DFT results

GdLuO3 [P3m1]
functional: MACE-MPA-0 (machine-learned potential)
G_VRH: 36.68 GPa
polycrystalline Young's modulus (Hill): 101.8 GPa
elastic stiffness constant C11: 251.4 GPa
elastic stiffness constant C12: 154.4 GPa
elastic stiffness constant C13: 101.6 GPa
elastic stiffness constant C33: 187.2 GPa

dhcp Al [P6_3/mmc, no. 194], neutral interstitial H atom, calculated in a cell of 48 atoms
functional: r²SCAN+D4
density of states N(E) averaged over approximately E_F ± 0.4 eV: 0.326 states/eV per atom

Al2SeS [P-3m1, no. 164], freestanding sheet, number of layers: 1
functional: PBE+D3(BJ)
cleaving energy: 0.28 J m⁻²

KH3F4 [R-3c, no. 167], neutral F vacancy (next to 1 H), 32-atom supercell, elemental reference states
functional: SevenNet-l3i5 (machine-learned potential)
formation energy E_f: 5.96 eV

lead strontium tin oxide (PbSrSn2O6) [P4/mmm, no. 123]
functional: GGA-PBE
remark: doubtful
reciprocal of the direction-averaged inverse hole effective mass: 1.382 mₑ

Si8CGe7 [Amm2, no. 38], As at the Ge position (site 2 of 4), As doping level: 7.14%
functional: r²SCAN
unit cell dimension a: 3.853 Å
lattice parameter b: 15.21 Å
lattice constant c: 10.70 Å
avg. dopant–NN distance (4 neighbors): 2.405 Å
change in cell volume per atom: -0.213 %

W4TeS7, freestanding sheet
functional: GGA-PBE
remark: doubtful: it includes the strain energy of another functional's geometry
ΔE_mix vs. isostructural 2D WTe2 and 2D WS2: -1.079 meV per atom

W2MoS9 [Cmmm]
functional: GGA-PBEsol
average volume per atom: 27.3 A^3/atom

strontium lanthanum copper oxide (SrLaCuO4) [I4mm, no. 107], (100) slab, t_film = 3.8 Å
functional: LDA
electron affinity: 4.58 eV

NaNO2 [Imm2], (100) surface, 7.1 Å film
functional: r²SCAN
E_surf: 0.25 J m⁻²

wurtzite InN [P6_3mc, no. 186], (10-10) slab, t_film = 9.2 Å
functional: GGA-PBE
remark: doubtful: it includes the strain energy of another functional's geometry
E_surf: 1.27 J m⁻²

cobalt nickel silicide (CoNiSi4) [P4/mmm, no. 123], (101) slab, t_film = 6.2 Å
functional: SevenNet-l3i5 (machine-learned potential)
E_surf: 1.30 J m⁻²

Ge3Si3P4As2 [Cm, no. 8], freestanding sheet, 2 layers thick
functional: HSE06@PBE
remark: doubtful
ionization potential (IP): 5.22 eV

RuNiGe2 [Pmn21], (010) surface, 16.8 Å film
functional: PET-OMat-S (machine-learned potential)
E_surf: 1.99 J m⁻²

cesium iodide (CsI) [Fm-3m, no. 225], (001) slab, t_film = 7.8 Å
functional: HSE06+D3(BJ)
calculated band gap E_g: 4.83 eV
experiment: bulk CsI (Pm-3m): band gap = 6.2 eV

cinnabar HgTe [P3_121, no. 152], (10-10) slab, t_film = 10.4 Å
functional: GGA-PBEsol
average nearest-neighbour interatomic distance: 2.740 Å
film thickness t from the outermost nuclear positions: 8.395 Å
shortest interatomic distance: 2.713 Å

CoAg [R-3m], (11-20) surface, 9.5 Å film
functional: revPBE
E_vac − E_F: 3.73 eV

indium gallium oxide (InGaO3) [Cm, no. 8]
functional: MACE-MPA-0+D3(BJ) (machine-learned potential)
E_form: -1.86 eV atom⁻¹

tungsten molybdenum telluride (WMoTe4) [P-6m2, no. 187], As at the Te position (next to 3 Mo), 1 of 16 replaced
functional: rev-vdW-DF2
calculated largest energy gap near the Fermi level: 0.411 eV
calculated energy gap between occupied and unoccupied states: 0.000 eV

titanium oxide (TiO2) [Pnma, no. 62], (010) slab, t_film = 3.8 Å
functional: GGA-PBE
electron affinity: 4.23 eV
experiment: TiO2 (rutile, P42/mnm): electron affinity = 4 eV

Li2PbMgP2O8 [P-3, no. 147], N at the O position (2-fold site), N doping level: 12.5%
functional: GGA-PBE
net spin magnetisation per cell: 1 μ_B
maximum spin magnetic moment on a single atom: 0.510 μ_B

B2PSb [P3m1, no. 156]
functional: HSE
calculated band gap E_g: 0.98 eV

zinc tin oxide (ZnSnO3) [C2/m, no. 12], (001) slab, t_film = 5.9 Å
functional: GGA-PBE
electron affinity: 5.93 eV

PdNiGeSi [Pmn2_1, no. 31], (100) slab, t_film = 6.8 Å
functional: GGA-PBEsol
E_vac − E_F: 4.63 eV